Calculated properties

Li2EuSn (space group Fm-3m) was studied in r2SCAN+rVV10, where its volume equals 21.4 Å³ per atom. NaAs (space group P21/c) was studied in r2SCAN, where its volume equals 23.4 Å³ per atom. Within PBE, Li2CuW2O8 (space group P-1) is found to have a volume of 11.3 Å³ per atom. In experiments on it, the volume is 10.64 Å³/atom (diffraction). Within r2SCAN+U, CrTiF6 (space group I4/mmm) is found to have a volume of 15.5 Å³ per atom. Pb2MnVO6 (space group Cm) was studied in r2SCAN+U+rVV10, where its volume equals 12.2 Å³ per atom. Within r2SCAN+rVV10, Fe2VO5 (space group C2/m) is found to have a volume of 12.8 Å³ per atom. Within PBE, Gd2Pt17 (space group P-6m2) is found to have a volume of 18.0 Å³ per atom. Within r2SCAN+rVV10, TlNbF6 (space group R-3) is found to have a volume of 15.4 Å³ per atom. Within r2SCAN+U, NaMoO3 (space group P-1) is found to have a volume of 12.7 Å³ per atom. La7Rh3 (space group P63mc) was studied in r2SCAN, where its volume equals 29.4 Å³ per atom. NbV3O8 (space group Cm) was studied in r2SCAN+U, where its volume equals 12.2 Å³ per atom. Within r2SCAN+U, MnHfF6 (space group R-3) is found to have a volume of 16.2 Å³ per atom.